## ordered AuGaSe1.5Te0.5 (R3m, #160)
rVV10 results
DOS within ~0.2 eV of EF: 0.415 states/eV per atom

## BaCo2B2 (I4/mmm, #139)
PBEsol results
electrical resistivity at 300 K: 23.6 micro-ohm cm

## ordered Mg0.5Cd0.25Zn0.25Se (P-42m, #111)
PBEsol results
bulk modulus B: 53 GPa

## SrV2PdSe8 (P-3, #147)
r²SCAN results
volume: 25.1 Å³/atom

## lead disulfide (PbS2) (Pa-3, #205)
BEEF-vdW results
volume: 28.9 Å³/atom

## gamma-indium(II) selenide, +1.5% shear deformation between [1-100] and [0001]
HSE06+D3 results
remark: without LO-TO splitting
highest phonon wavenumber at q = 0 (without LO–TO splitting): 231 cm-1
measured: unstrained InSe (γ (3R), R3m): highest zone-centre phonon = 225 cm⁻¹ (single crystal, A1 nonpolar mode, Raman scattering)

## InP (P63/mmc), at 2 GPa
r²SCAN results
volume: 20.6 Å³/atom
measured: InP (F-43m) at ambient pressure: volume = 25.27 Å³/atom (diffraction)

## Ba2LuPO6 (Fm-3m)
LDA results
electron effective mass m*: 0.48 m_e